crystal & symmetry & theory & result & experiment \\
\hline
orthorhombic AgAuZn & Imm2 & DFT (r2SCAN) & Bader volume averaged over Ag sites 16.8 Å^3; Bader volume averaged over Au sites 19.8 Å^3; Bader volume averaged over Zn sites 12.0 Å^3 & - \\
cubic copper oxoselenite & P2₁3 & DFT (r2SCAN) & pressure derivative of the band gap 5.4 meV/GPa; theoretical V(dE_g/dV) -0.37 eV; theoretical hydrostatic deformation potential of the lowest direct gap (dE/d ln V) -0.34 eV; d(log moment)/d(log volume) 0.12; bulk modulus under hydrostatic loading 67.3 GPa & bulk modulus = 74.8 GPa (cubic, quoted from earlier high-pressure experiment) \\
cubic Sc₁₂Ni₆Te & Im-3 & DFT (r2SCAN) & absorptive part of the interband relative permittivity at 0.5 eV 37; absorptive part of the interband relative permittivity at 0.75 eV 50; absorptive part of the interband relative permittivity at 1 eV 40; absorptive part of the interband relative permittivity at 1.25 eV 32; absorptive part of the interband relative permittivity at 1.5 eV 20; absorptive part of the interband relative permittivity at 2 eV 21 & - \\
monoclinic WMo & C2/m & DFT (r2SCAN) & theoretical SOC-corrected band gap 0.00 eV & - \\
PtAuTeO6 & C2/c & DFT (r2SCAN) & density of states effective mass for electrons 3.1 m0; effective conduction band density of states (300 K) 1.4e+20 cm^-3; energy distance to the next-lowest conduction band with the same spin orientation 0.01 eV; hole effective mass m_p* 2.7 m0; hole DOS mass m_dh 6.1 m0; valence band effective density of states N_v at 300 K 3.7e+20 cm^-3 & - \\
monoclinic C₁₂H₁₁ClO & Cc & hybrid DFT (HSE06) & theoretical electronic band gap 2.89 eV & - \\
RbAcTe2O8 & C2/m & DFT (r2SCAN) & Bader volume averaged over Rb sites 25.2 Å^3; Bader volume averaged over Ac sites 21.6 Å^3; Bader volume averaged over Te sites 9.2 Å^3; Bader volume averaged over O sites 15.5 Å^3 & - \\
monoclinic Na₂Cu₂PuSe₄ & C2/m & DFT (r2SCAN) & average Bader charge of Na 0.87 e; average Bader charge of Cu 0.35 e; average Bader charge of Pu 1.74 e; average Bader charge of Se -1.05 e & - \\
monoclinic NaLiInBr₃ & P2₁/m & r2SCAN+rVV10 & nearest-neighbour bond length d(Li–Br) 2.49 Å; nearest-neighbour bond length d(Na–Br) 2.89 Å; nearest-neighbour bond length d(In–Br) 3.14 Å & - \\
rhombohedral LaHfZn₁₇ & R3m & DFT (r2SCAN) & Zn 3d orbital occupancy per atom 10; normalized first moment of the occupied Zn 3d projected density of states about E_F -7.88 eV & - \\
rhombohedral Zr₃Pd₂Zn₇ & R-3m & DFT (r2SCAN) & volume 16.2 Å3/atom & - \\
AlC4N2H4Br3 & C2/c & r2SCAN+rVV10 & H 1s orbital occupancy per atom 0.7; occupied H 1s band centre relative to the VBM -6.02 eV; Br 4p orbital occupancy per atom 5.5; occupied Br 4p band centre relative to the VBM -1.02 eV & - \\